Calculated properties

* RuAl2 (P4/mmm): RPA@r2SCAN ΔEf -0.51 eV atom⁻¹
* Y3BiO4Se2 (Amm2): r2SCAN cell volume per atom 17.8 Å³/atom
* anti-Ruddlesden-Popper Sr4Sb2O (I4/mmm): MACE-MPA-0 (machine-learned potential) compression modulus 41 GPa
* BaAgGa6 (P4/mmm): PET-OMat-S (machine-learned potential) compression modulus 48 GPa
* CaCdV2O7 (C2): r2SCAN mass density 3.816 g/cm3, mean nearest-neighbour distance 1.815 Å, lattice constant a 7.147 Å, b lattice parameter 9.160 Å, c-axis lattice parameter 4.986 Å, β angle of the conventional unit cell 102.3 deg
* In2S3 (C2/c): r2SCAN (remark: without LO-TO splitting) top zone-centre optical mode 318 cm⁻¹; vs expt.: In2S3 (tetragonal defect spinel, I41/amd): highest zone-centre phonon = 367 cm⁻¹ (Raman scattering)
* wurtzite-derived Mg2PN3, uniaxial [001] strain of +1%: r2SCAN (remark: without LO-TO splitting) top zone-centre optical mode 1003 cm⁻¹
* lanthanum oxide (C2/m): PBEsol mass density 6.778 g/cm3, mean nearest-neighbour distance 2.418 Å, lattice constant a 6.767 Å, b lattice parameter 3.905 Å, c-axis lattice parameter 6.041 Å, β angle of the conventional unit cell 90.03 deg; vs expt.: La2O3 (P-3m1): density = 6.51 g/cm³ (theoretical full density)
* InGa2PSb2 (Cm): r2SCAN mass density 5.307 g/cm3, mean nearest-neighbour distance 2.508 Å, lattice constant a 14.16 Å, b lattice parameter 4.256 Å, c-axis lattice parameter 6.050 Å, β angle of the conventional unit cell 114.9 deg
* SrCaPbSnO6 (Pc): MACE-MPA-0 (machine-learned potential) transverse wave speed cT in a polycrystalline solid 3.066 km s⁻¹, Debye temperature from elastic constants 422.3 K
* CdY4Se7 (Cm): r2SCAN compression modulus 67 GPa
* Sr2SiS4 (P21/m): vdW-DF2 ΔEf -1.89 eV atom⁻¹
* In2AlSb3 (Cm): optPBE-vdW ΔEf 0.03 eV atom⁻¹
* Ni2NbPO7 (Cm): r2SCAN (remark: not the ground state) lowest q = 0 optical phonon frequency ν_opt (minus sign if imaginary) 93.10 cm⁻¹
* Hg2Pd3 (C2/m), cell parameters taken from Hg2Ag3: PBEsol mean nearest-neighbour distance 2.851 Å, mean distance d_avg of the 12 nearest atoms from the Pd site 2.955 Å
* AgF2 (P21/c), +1% biaxial strain in the (001) plane, other dimensions held: r2SCAN lowest q = 0 optical phonon frequency ν_opt (minus sign if imaginary) 49.26 cm⁻¹